Computed values

Calculations on an ultrathin sheet of S9SeSn5 (both in-plane lattice constants changed by +1%) with DFT (PBEsol) yield a mean distance to the nearest neighbour of 2.584 Å, a height between the outermost atoms of 3.172 Å, a shortest distance from Se to its first shell of neighbours of 2.689 Å and a longest distance from Se to its first shell of neighbours of 2.704 Å.

With DFT (PBEsol), we obtain for MnFePd3Ni3 (P-4m2) (-1% biaxial strain in the (001) plane) a magnetic moment of 1.20 μB/atom.

With DFT (PBEsol), we obtain for Co2FePt (Pmm2, orthorhombic) ([010] axis strained uniaxially by +2.4%) a lattice constant a of 2.606 Å, a lattice constant b of 4.238 Å, a lattice constant c of 4.377 Å, a density of 12.67 g/cm³, a mean distance to the nearest neighbour of 2.506 Å and a shortest distance from Fe to its first shell of neighbours of 2.476 Å.

Measurements on unstrained CaGa2 (P63/mmc) find a = 4.471, c = 7.392 Å (Guinier powder XRD). With DFT (r2SCAN), we obtain for CaGa2 (P6_3/mmc, hexagonal) (+2% isotropic strain within the (0001) plane) a lattice constant a of 4.533 Å, a lattice constant c of 7.266 Å, a density of 4.612 g/cm³, a mean distance to the nearest neighbour of 2.803 Å, a shortest distance from Ga to its first shell of neighbours of 2.701 Å and a longest distance from Ga to its first shell of neighbours of 3.388 Å.

With DFT (PBEsol), we obtain for AlGaP2 (Pmn2_1, orthorhombic) (-1.5% isotropic strain within the (001) plane) a longest distance from Al to its first shell of neighbours of 2.354 Å and a strain normal to the (001) plane of 1.424 %.

Calculations on LiPb (Fd-3m, cubic) with DFT (PBEsol) yield a density of 7.232 g/cm³, a mean distance to the nearest neighbour of 3.173 Å, a lattice constant a of 7.327 Å and a mean distance from the Pb site to its 8 nearest neighbours of 3.173 Å.

With DFT (PBEsol), we obtain for O4SiSn (Pc, monoclinic) ([010] axis strained uniaxially by +1%) an energy relative to the unstrained cell of 0.011 meV/atom and a uniaxial stress, positive in tension of 0.231 GPa.

Experiment gives CTa (Fm-3m) a bulk modulus of 330 GPa. Calculations on CTa (P6_3/mmc, hexagonal) with PET-MAD-S 1.6 (machine-learned potential) yield a bulk modulus of 243 GPa.

Calculations on an ultrathin sheet of BiSbSnTe4 with DFT (PBE) yield an electron effective mass of 0.11 m_e.

With DFT (PBEsol), we obtain for Mg3SnO4 (Cm) a mean distance from the Sn site to its 5 nearest neighbours of 2.359 Å.

With DFT (r2SCAN), we obtain for GeO6Si2 (C2, monoclinic) (+1% equibiaxial strain in (001), other strain components zero) an electron effective mass of 0.52 m_e.

Calculations on B2NP (R3m) (-2% biaxial strain in the (0001) plane) with HSE03 yield a calculated smallest direct gap of 2.008 eV.

With PBE+U, we obtain for TlCrS2O8 (P321) a volume of 15.9 Å³/atom.

Measurements on FK (Fm-3m) find a static permittivity of 5.5 (table mostly at 300 K). With DFT (LDA), we obtain for FK (Fm-3m, cubic) a static dielectric constant of 5.4.

As measured, unstrained BaO3Ti (cubic, Pm-3m) has a density of 6.02 g/cm³. As measured, unstrained BaO3Ti (perovskite, Pm-3m) has a = 4.012 Å. Calculations on cubic BaO3Ti (Pm-3m, cubic) ([111] axis strained uniaxially by -2.4%) with DFT (PBEsol) yield a lattice constant a of 3.953 Å, a density of 6.273 g/cm³, a mean distance to the nearest neighbour of 2.135 Å, a shortest distance from Ti to its first shell of neighbours of 1.976 Å, a longest distance from Ti to its first shell of neighbours of 1.976 Å and a mean transverse strain of 0.545 %.

Calculations on Al3B8Mg (Pmmm, orthorhombic) (+1.2% isotropic strain within the (001) plane) with DFT (PBEsol) yield a lowest optical phonon at the zone centre (negative if imaginary) of 210.8 cm⁻¹.